First-principles data

[PBE+D3(BJ)] CdCl2-type CdBr2: volume per atom = 29.0 Å³/atom
[PET-OMat-S (machine-learned potential)] TiVO4 (space group I-4m2, No. 119): volume per atom = 11.6 Å³/atom
[PET-OMat-S (machine-learned potential)] ordered Ge2Sn0.5Si0.5N4 (space group R3m, No. 160): volume per atom = 10.5 Å³/atom
[MACE-MPA-0 (machine-learned potential)] Ti2AgZn (space group P4/mmm, No. 123): volume per atom = 16.5 Å³/atom
[rev-vdW-DF2] Fe2SSe (space group P4mm): volume per atom = 17.0 Å³/atom
[SevenNet-0 (machine-learned potential)] FeAlF5 (space group Immm, No. 71): volume per atom = 12.3 Å³/atom [expt.: volume = 11.71 Å³/atom (diffraction)]
[PBEsol] In4AlGaP3As3 (space group Cm, No. 8): volume per atom = 24.9 Å³/atom
[PBE+D3(BJ)] SiSe2 (space group C2/c, No. 15): volume per atom = 26.8 Å³/atom [expt.: SiSe2 (Ibam): volume = 28.25 Å³/atom (diffraction)]